B19 IrW | PET-OMat-S (machine-learned potential) | V/N: 15.2 A^3/atom; vs experiment: volume = 14.78 Å³/atom (diffraction)
CuCd2GaTe4 [I-42m] | HSE06 hybrid DFT | V/N: 31.3 A^3/atom
CdCsAs [No. 129] | HSE06 hybrid DFT | V/N: 32.4 A^3/atom
Cu₂Pt₃W [No. 123] | GGA-PBEsol | V/N: 13.8 A^3/atom
Ga₃In₂AlAs₂Sb₄ [No. 21] | r2SCAN meta-GGA | V/N: 23.3 A^3/atom
ceria (CeO₂) | r2SCAN+SOC | V/N: 13.4 A^3/atom; vs experiment: volume = 13.19 Å³/atom (295 K, diffraction)
Ga₂Au₃Pd₃ [No. 189] | PET-MAD-S 1.6 (machine-learned potential) | V/N: 15.8 A^3/atom
Zn₃AuNi [No. 11] | GGA-PBEsol | V/N: 13.5 A^3/atom
BaTaO3 [Pm-3m] | MACE-MPA-0 (machine-learned potential) | V/N: 14.1 A^3/atom
InCo₂Mn [No. 225] | MACE-MPA-0 (machine-learned potential) | V/N: 13.7 A^3/atom
WZrSi [No. 69] | GGA-PBEsol | V/N: 16.9 A^3/atom
W3MoS8 [Pm] | MACE-MPA-0+D3(BJ) (machine-learned potential) | V/N: 17.6 A^3/atom